vdW-DF-cx predicts that half-Heusler LiZnN has a lattice parameter a of 4.878 angstrom. In the lab, it shows a = 4.89 Å (C1 type, ordered).

HSEsol predicts that gamma-CuI (F-43m, cubic) has a calculated band gap Eg of 2.58 eV. In the lab, it shows a band gap of 2.95 eV.

r2SCAN-L predicts that Tl3CuNb2Se12 (thallium copper niobium selenide) (P2_1/c, monoclinic) has an enthalpy of formation of -0.53 eV atom⁻¹.

HSE06+D3 gives Ba6BiB3S12 (P2_1/c, monoclinic) a calculated smallest direct band-gap energy Eg,dir of 3.41 eV.

HSE06 hybrid DFT gives Cd4As2Br3 (Pa-3, cubic) a calculated smallest direct band-gap energy Eg,dir of 1.82 eV.

vdW-DF3-opt2 gives ErVO4 (erbium vanadium oxide) (I4_1/amd, tetragonal) a volume of 13.0 Å^3/atom. In the lab, ErVO4 (I41/amd) shows a volume of 13.17 Å³/atom (diffraction).

r2SCAN+rVV10 gives Ru2TiGe (ruthenium titanium germanide) (Fm-3m, cubic) a lattice parameter a of 6.024 angstrom. As measured, it has a = 6.034 Å (polycrystal, 300 K, powder X-ray diffraction).

B3LYP, Reuss's bound, as under hydrostatic pressure gives BaFeSi4O10 (P4/ncc) a bulk modulus B of 79 GPa. Measurements on BaFeSi4O10 (P4/ncc) find a bulk modulus of 62 GPa (gillespite I (tetragonal), single crystal, isothermal, static compression).

SCAN gives iseite (Mn2Mo3O8) a net magnetic moment μ of 0.00 μB per atom.

r2SCAN0 gives α-Hf a lattice parameter a of 3.217 angstrom and a c-axis length of 5.067 angstrom. In the lab, Hf (P63/mmc) shows a = 3.197, c = 5.057 Å (alpha, close-packed hexagonal).

PBE+U predicts that nickelphosphide (Ni3P) has a spin magnetic moment of Ni of 0.96 Bohr magnetons.

HSE06+D3 gives antifluorite Mg2Ge (Fm-3m, cubic) a static dielectric constant of 18.6. When it is measured, the static permittivity is 21.7.